[MACE-MPA-0 (machine-learned potential)] NiAuCuIn (P42/mmc): single-crystal elastic constant C44 = 71.85 GPa, Poisson's ratio (Voigt–Reuss–Hill average) = 0.401, polycrystalline longitudinal sound velocity = 3.784 km/s, polycrystalline transverse sound velocity = 1.542 km/s, θD from the mean sound velocity = 209.4 K
[DFT (PBEsol)] CsRbCaMgSb2 (Pmm2), 1/1 SL: electron effective mass = 0.17 m_e
[r2SCAN meta-GGA] LaIrAs (I41md): lattice constant a = 4.220 Å, c = 14.94 Å, calculated density = 10.14 g/cm^3, average nearest-neighbor distance ⟨dNN⟩ = 2.710 Å, mean interatomic distance between lanthanum and its 12 nearest neighbouring atoms = 3.243 Å
[r²SCAN+rVV10] SnAt2, nanosheet: formation energy = -0.55 eV atom⁻¹
[DFT (PBEsol)] Zr4TeSe (C2/m): formation energy = -0.73 eV atom⁻¹
[r2SCAN meta-GGA] LaCuInGa2 (Imm2): lattice constant a = 4.322 Å, lattice constant b = 4.392 Å, c = 10.89 Å, calculated density = 7.338 g/cm^3, average nearest-neighbor distance ⟨dNN⟩ = 2.616 Å, mean interatomic distance between copper and its 5 nearest neighbouring atoms = 2.516 Å
[DFT (PBEsol)] Cs2CeI5Br (Cm) (remark: doubtful): harmonic average of the effective mass of holes over crystal directions = 0.989 m_e
[MACE-MPA-0 (machine-learned potential)] BaAg2SbAs (P4/mmm), 2/2 SL: formation energy = -0.49 eV atom⁻¹
[RPA@PBEsol] Ni3Bi (Pm-3m) (remark: doubtful: it includes the strain energy of another functional's geometry): formation energy = 0.14 eV atom⁻¹
[TASK] Sb2S2Te, nanosheet, bilayer, parallel stacking, S over Te: valence band maximum below the vacuum level = 5.93 eV
[r2SCAN meta-GGA] Ba2Ga6SiGe (Amm2), 1/1 SL: mean interatomic distance between germanium and its 5 nearest neighbouring atoms = 2.670 Å
[r2SCAN meta-GGA] LaYCd6 (P4/nmm), 2/2 SL (remark: doubtful: the k-mesh, or the interpolation on it, may be too coarse): DOS near EF (about ±0.4 eV) = 0.338 states/eV per atom
[r2SCAN meta-GGA] Fe4Ti2SiGe (P4/nmm), 2/2 SL (remark: doubtful): electron effective mass = 1.33 m_e
[PBEsol+DMFT] Hf6FeSe2 (P-62m): largest screened d-shell local moment in the paramagnetic phase = 0.213 μB, largest instantaneous d-electron local moment = 1.738 μB, quasiparticle mass enhancement 1/Z = 1.076
[PET-OMat-S (machine-learned potential)] Be4CoAl (F-43m): bulk elastic modulus = 147 GPa
[GFN1-xTB (tight binding)] NbSeS (R3m), 1/1 SL (remark: doubtful: it relaxed to a cell whose proportions differ from the given one's by over 8%): bulk elastic modulus = 69 GPa
[DFT (PBEsol)] rutile tungsten(IV) oxide: formation energy = -1.97 eV atom⁻¹ [expt.: WO2 (P21/c): formation enthalpy -589.6 kJ/mol (298 K, Kubaschewski thermochemical tables)]
[DFT (PBEsol)] Sc2AgCu (Cmcm): average volume per atom = 18.0 Å³/atom
[PET-OMAD-S (machine-learned potential)] Ta2Rh2CuAu (P4mm), 2/2 SL: formation energy = -0.35 eV atom⁻¹
[DFT-LDA] HfAuIn (F-43m): average volume per atom = 21.1 Å³/atom
[r2SCAN meta-GGA] HfVNi2Ge2 (Pmm2), 1/1 SL: mean interatomic distance between hafnium and its 14 nearest neighbouring atoms = 2.842 Å
[DFT (PBEsol)] CdNiSn2N4 (I-4), 1/1 SL: average volume per atom = 14.2 Å³/atom
[DFT (PBEsol)] KNaTe (P4/nmm): formation energy = -0.98 eV atom⁻¹
[WC] TiSnS4 (I-4), 1/1 SL: electron effective mass = 0.67 m_e